Simulation summary

[mBEEF] Ag3Al (space group R-3m): volume = 16.8 Å³/atom
[r²SCAN] Nb2ScSi2 (space group P4/mbm, tetragonal): volume = 16.4 Å³/atom
[PET-MAD-S 1.6 (machine-learned potential)] As2In4PSb (space group I-4, tetragonal), (001) plane strained biaxially by -1%: volume = 29.0 Å³/atom
[vdW-DF-cx] InAlSe3 (space group C2/m): volume = 26.7 Å³/atom
[HSEsol] Ga3NPSb (space group P3m1, trigonal), P = 2 GPa: volume = 18.8 Å³/atom
[GGA-PBEsol] HfCo2Ga (space group Fm-3m), -3% uniaxial strain along [111]: volume = 13.0 Å³/atom
[PET-OMAD-S (machine-learned potential)] BePbSn2Te4 (space group P2/m): volume = 28.3 Å³/atom
[r²SCAN] Lu3C2 (space group P-3m1): volume = 19.0 Å³/atom
[rev-vdW-DF2] Cu2GeTi (space group P4/mmm, tetragonal): volume = 13.9 Å³/atom
[SevenNet-l3i5 (machine-learned potential)] BPd2 (space group I4/mcm, tetragonal): volume = 11.9 Å³/atom; vs measured: BPd2 (Pnnm): volume = 12.47 Å³/atom (diffraction)
[r²SCAN] Ruddlesden-Popper strontium orthotitanate (space group I4/mmm, tetragonal): volume = 13.6 Å³/atom; vs measured: volume = 13.58 Å³/atom (diffraction)
[rVV10] SnGe5Pb2 (space group Cmm2): volume = 31.2 Å³/atom
[r²SCAN] Al2As3In2P (space group Pmm2, orthorhombic): volume = 24.8 Å³/atom
[GGA-PBEsol] ZrAlSb2 (space group Amm2): volume = 22.2 Å³/atom
[LDA] MgRh5 (space group P-62m, hexagonal): volume = 13.6 Å³/atom
[PBEsol+U] Pb5Se2Te4Zn (space group P3m1, trigonal): volume = 38.3 Å³/atom